| formula | space group | system | method | remark | result | lab value |
|---|---|---|---|---|---|---|
| PtNO₂F₆ | Cmmm | - | r2SCAN meta-GGA | - | magnetic moment per atom 0.10 Bohr magnetons per atom | - |
| YNbGe | P4/nmm | - | DFT (PBEsol) | - | atomic volume 20.6 Å³/atom | - |
| AgCuCdSnS4 | I-4 | - | HSE06 hybrid DFT | - | atomic volume 23.1 Å³/atom | - |
| C3Si11 | R3m | - | DFT (PBEsol) | - | atomic volume 15.2 Å³/atom | - |
| VP2 | C2/m | - | DFT-LDA | - | atomic volume 13.1 Å³/atom | - |
| Ag3Ga | Pm-3m | +0.8% biaxial strain in the (111) plane | r2SCAN meta-GGA | - | density of electronic states g(E) within roughly 0.2 eV on either side of the Fermi level 0.303 states/eV per atom; mean magnitude of the group velocity on the Fermi surface 11.90 10⁵ m/s; energy difference ΔE with respect to the unstrained lattice 1.070 meV/atom; mean in-plane stress (negative in compression) 1.119 GPa | - |
| orthorhombic tridymite (silica) | C222₁ | +2% biaxial strain in the (100) plane | non-SCC DFTB (tight binding) | - | atomic volume 14.6 Å³/atom | unstrained SiO2 (C2221): volume 15.08 Å³/atom (diffraction) |
| Cd₂BeSSe₂ | P3m1 | - | HSE06 hybrid DFT | - | enthalpy of formation -0.74 eV atom⁻¹ | - |
| Mg3CdTeS3 | R3m | - | DFT-LDA | - | atomic volume 25.2 Å³/atom | - |
| CSi₅ | P2/m | - | HSE06 hybrid DFT | - | calculated E_g 0.00 eV | - |
| SmRh₃C | Pm3̄m | - | DFT (PBEsol) | - | density of electronic states g(E) within roughly 0.4 eV on either side of the Fermi level 1.778 states/eV per atom; electron spin polarization in an energy window around E_F 79.89 %; largest atomic spin magnetic moment 5.204 μ_B | - |
| NiAs-type scandium monotelluride | P6₃/mmc | - | LAK | doubtful | mean magnitude of the group velocity on the Fermi surface 3.092 10⁵ m/s | - |
| ZrGaSi₂ | I4/mmm | - | r2SCAN meta-GGA | - | density 5.590 g/cm³; mean nearest-neighbour distance 2.753 Å; cell parameter a 3.893 Å; c-axis lattice parameter 8.512 Å; mean Si-site bond distance (CN = 12) 2.840 Å | - |
| MgZn4Se3Te2 | R3m | -1% biaxial strain in the (0001) plane | HSE06 hybrid DFT | - | atomic volume 25.9 Å³/atom | - |
| TeO3 | P6322 | - | revPBE0 | - | calculated E_g 2.60 eV | TeO3 (VF3-type rhombohedral (phase I, beta-TeO3), R-3c): band gap 3.25 eV (powder) |
| ZrSiC₂ | P3m1 | - | SCAN+rVV10 | doubtful | hole effective mass m_h* harmonically averaged over directions 0.416 mₑ | - |